With PET-OMat-S (machine-learned potential), we obtain for PbBi2SnO6 (lead bismuth tin oxide) in R3, #146 a volume per atom of 16.3 A^3/atom. When CV2 (Pbcn) is measured, the volume is 10.99 Å³/atom (diffraction). With MACE-MPA-0 (machine-learned potential), we obtain for CV2 in P-3m1, #164 a volume per atom of 10.9 A^3/atom. With SevenNet-l3i5 (machine-learned potential), we obtain for TiMo5 intermetallic in Cmmm, #65 a volume per atom of 15.9 A^3/atom. Calculations on PbCd4Te2Se3 in Cm, #8 with GAM yield a volume per atom of 36.3 A^3/atom. Calculations on Ti3AlN4 (titanium aluminum nitride) in Pm-3m, #221 with LDA yield a volume per atom of 9.0 A^3/atom. With rVV10, we obtain for ordered ZrS1.5Te0.5 in P3m1, #156 (ε_biax = +0.5% in the (0001) plane) a volume per atom of 25.2 A^3/atom. With LDA, we obtain for CaRe2O8 (calcium rhenium oxide) in P-3m1, #164 (remark: doubtful: it relaxed to a cell whose proportions differ from the given one's by over 8%) a volume per atom of 14.5 A^3/atom. With r2SCAN+SOC, we obtain for CaAgIn5 intermetallic in P4/mmm, #123 a volume per atom of 25.0 A^3/atom. With PET-MAD-S 1.6 (machine-learned potential), we obtain for Ba6HfO8 in Fm-3m (at 2 GPa) a volume per atom of 20.2 A^3/atom. Calculations on ScSbO4 in Cmmm, #65 (ε_biax = -2% in the (010) plane) with r2SCAN yield a volume per atom of 11.5 A^3/atom. With PET-MAD-S 1.6 (machine-learned potential), we obtain for ScIn2AlN4 in Amm2 a volume per atom of 13.9 A^3/atom. With LDA, we obtain for KHS in P21/m, #11 (ε_biax = +1.2% in the (001) plane) (remark: doubtful: it relaxed to a cell whose proportions differ from the given one's by over 8%) a volume per atom of 21.0 A^3/atom.